Crystal & Space group & Case & Functional & Result & experiment \\
\hline
NiHf$_2$GeTe$_5$ & R3m, no. 160 & - & r2SCAN+rVV10 & volume 26.3 Å³/atom & - \\
Nb$_5$Co$_4$Ge & R3m, no. 160 & - & r2SCAN & net moment 0.50 μB/atom & - \\
BaSn$_2$ & R-3m, no. 166 & - & r2SCAN & volume 38.1 Å³/atom & BaSn2 (P-3m1): volume 34.65 Å³/atom (293 K, diffraction) \\
Nb9PdAs7 & P-6 & - & r2SCAN & density 8.45 g/cm³; energy above competing phases 36 meV/atom; cohesive energy 5.51 eV/atom; states at Fermi level 0.43 per eV per atom & - \\
InOF & Fddd & - & HSE06 & calculated band gap 3.11 eV & - \\
Zn3O & Cmcm & - & r2SCAN & volume 15.0 Å³/atom & - \\
TaV$_4$N$_5$ & P-6m2, no. 187 & - & r2SCAN & shear modulus 265 GPa; Young's modulus 636 GPa & - \\
ordered CoIn$_{0.5}$Al$_{0.5}$O$_3$ & C2, no. 5 & - & r2SCAN+U & energy of formation -1.88 eV/atom & - \\
C15 LaPt$_2$ & - & - & r2SCAN & density 14.68 g/cm³; energy above competing phases 10 meV/atom; cohesive energy 6.25 eV/atom; states at Fermi level 0.30 per eV per atom & - \\
YRu2O5 & Pnma & no spin & r2SCAN+rVV10 & density 7.12 g/cm³; cohesive energy 6.02 eV/atom; states at Fermi level 0.304 per eV per atom & - \\
YIrC2 & Amm2 & - & r2SCAN & volume 13.6 Å³/atom & - \\
BePdW2O8 & P42/m & - & r2SCAN & volume 21.5 Å³/atom & - \\
Y$_2$CoVN$_4$ & C2/m, no. 12 & - & r2SCAN & largest atomic moment 1.67 μB; magnetisation 0.12 T; size of the spin polarisation at Fermi level 90 %; lead of parallel spins over the best other order 6 meV per magnetic atom & - \\
SrAu$_4$S$_3$ & Ibam, no. 72 & - & r2SCAN & net moment 0.00 μB/atom & - \\
Ti$_{13}$Mn$_5$Cu$_6$O$_4$ & Cm, no. 8 & - & r2SCAN & largest atomic moment 3.34 μB; magnetisation 0.06 T; size of the spin polarisation at Fermi level 4 %; lead of parallel spins over the best other order -42 meV per magnetic atom & - \\
Mn$_2$MoF$_7$ & P2$_1$, no. 4 & - & r2SCAN+U & density 3.98 g/cm³; energy above competing phases 52 meV/atom & - \\